| crystal | space group | system | method | remark | result | measured |
|---|---|---|---|---|---|---|
| Nb<sub>3</sub>In | No. 223 | - | vdW-DF-C09 | - | near-Fermi-level density of states (DOS, window half-width ≈ 0.4 eV) 1.330 states/eV per atom | - |
| MnP2SnSe5S | - | sheet | DFT-LDA | - | conduction band minimum below the vacuum level 4.5 eV | - |
| Ba<sub>2</sub>Ni<sub>5</sub>Ge<sub>4</sub> | No. 12 | (100) facet, 16.2 Å thick layer | PET-OMAD-S (machine-learned potential) | - | surface energy per unit area 1.0 J/m² | - |
| ordered Sn<sub>0.2</sub>Si<sub>0.8</sub>C | No. 156 | neutral V<sub>Si</sub> (site 3 of 4), supercell of 30 atoms | GGA-PBE | doubtful: the moment doesn't fit the electron count, so bands are partly filled on this k-mesh | total spin moment per cell 2.641 Bohr magnetons; highest spin magnetic moment among all atomic sites 0.348 Bohr magnetons | - |
| Al<sub>3</sub>BAs<sub>4</sub> | No. 156 | - | GGA-PBEsol | - | length of lattice vector a 3.841 Å; c lattice constant 12.85 Å | - |
| SrPd2Ge2 | I4/mmm | - | r²SCAN | - | mean atomic volume 20 Å³ per atom | - |
| CsInI2 | P-3m1 | - | HSE06@PBE | - | theoretical bandgap energy 3.0 eV | - |
| strontium hydride bromide (SrHBr) | No. 129 | (100) facet, 10.5 Å thick layer | GGA-PBEsol | - | conduction band minimum below the vacuum level 1.5 eV | - |
| Ga4Te3Se | P-3m1 | - | PBE+D3 | - | theoretical maximum bandgap in the neighbourhood of the Fermi energy 0.491 eV; theoretical highest occupied to lowest unoccupied eigenvalue gap 0.491 eV | - |
| SrHfO3 | Pnma | - | r²SCAN | - | theoretical maximum bandgap in the neighbourhood of the Fermi energy 4.786 eV; theoretical highest occupied to lowest unoccupied eigenvalue gap 4.786 eV | SrHfO3 (Pnma): band gap 6.1 eV (film, spectroscopic ellipsometry) |
| Ca2PdCd | - | (010) film, about 8 Å thick (on the ordered crystal's own axes), with Sr for the outermost Ca | rVV10 | - | theoretical bandgap energy 0.0 eV | - |
| PtCuAsS<sub>2</sub> | No. 36 | Ni<sub>Pt</sub>, 1 of 6 replaced | GGA-PBEsol | - | near-Fermi-level density of states (DOS, window half-width ≈ 0.4 eV) 0.294 states/eV per atom | - |